r²SCAN+rVV10 run on YRu3P4 (Pnnm) finished: volume per atom = 16.2 Å3/atom
r2SCAN run on LaSc2N3 (P63/mmc) finished: volume per atom = 16.5 Å3/atom
r2SCAN run on Ga3Ge2 (C2/c) finished: volume per atom = 21.2 Å3/atom
r²SCAN+U run on ZnCrF4 (P-1) finished: volume per atom = 14.1 Å3/atom
r²SCAN+rVV10 run on Zn2Sc2S5 (C2/m) finished: volume per atom = 20.3 Å3/atom
r2SCAN run on YMgIr2Zn2 (Imm2) finished: volume per atom = 16.8 Å3/atom
r2SCAN run on Pt9Si (Cmcm) finished: volume per atom = 15.4 Å3/atom
r²SCAN+U run on Cu2VO5 (Pnnm) finished: volume per atom = 13.1 Å3/atom
r2SCAN run on CdAl3Sb5 (P21) finished: volume per atom = 31.6 Å3/atom
r2SCAN run on PtV2O6 (P42/mnm) finished: volume per atom = 10.2 Å3/atom
r2SCAN run on Sr3YScAs4 (P-43n) finished: volume per atom = 29.4 Å3/atom
optB86b-vdW run on SbBrCl6 (C2/m) finished: volume per atom = 29.5 Å3/atom
r²SCAN+rVV10 run on Ba2Zn4Mn2As2Te5 (I-4m2) finished: volume per atom = 27.9 Å3/atom
r2SCAN run on Ba2HfNbTe6 (P3) finished: volume per atom = 34.6 Å3/atom
r2SCAN run on VCo3Pd2 (C2/m) finished: volume per atom = 12.7 Å3/atom
r²SCAN+rVV10 run on Li3NbTe4 (P-43m) finished: volume per atom = 34.6 Å3/atom
r²SCAN+U run on CsCo2O4 (I-4) finished: volume per atom = 19.5 Å3/atom
r2SCAN run on Y3B2 (Immm) finished: volume per atom = 21.5 Å3/atom
r2SCAN run on Ag2SeO4 (Pnma) finished: volume per atom = 14.3 Å3/atom [measured: Ag2SeO4 (Fddd): volume = 14.60 Å³/atom (diffraction)]
r²SCAN+rVV10 run on In2AlAsP2 (P63mc) finished: volume per atom = 24.4 Å3/atom
r²SCAN+U run on Gd2Ni2O5 (Pnma) finished: volume per atom = 12.7 Å3/atom
r2SCAN run on Ba2CaRuSb3 (P1) finished: volume per atom = 33.0 Å3/atom
r²SCAN+rVV10 run on Zn3Sb2As4 (P21/c) finished: volume per atom = 25.4 Å3/atom
r²SCAN+rVV10 run on In2GeS5 (P63/mmc) finished: volume per atom = 23.6 Å3/atom
r2SCAN run on FeAuSi2 (Cc) finished: volume per atom = 13.7 Å3/atom
r2SCAN run on Co2NiB (Pnma) finished: volume per atom = 9.3 Å3/atom
r²SCAN+rVV10 run on BiMo2O7 (P21/m) finished: volume per atom = 13.6 Å3/atom
r²SCAN+U run on Fe5Mo3O12 (R-3) finished: volume per atom = 10.9 Å3/atom
r²SCAN+rVV10 run on CrHfTiO7 (P2/c) finished: volume per atom = 12.9 Å3/atom
r²SCAN+rVV10 run on In2V2Te5 (P63/mmc) finished: volume per atom = 30.4 Å3/atom
r2SCAN run on Al2Hf3N5 (R3m) finished: volume per atom = 11.3 Å3/atom
r2SCAN run on NiSi3 (Cmce) finished: volume per atom = 13.1 Å3/atom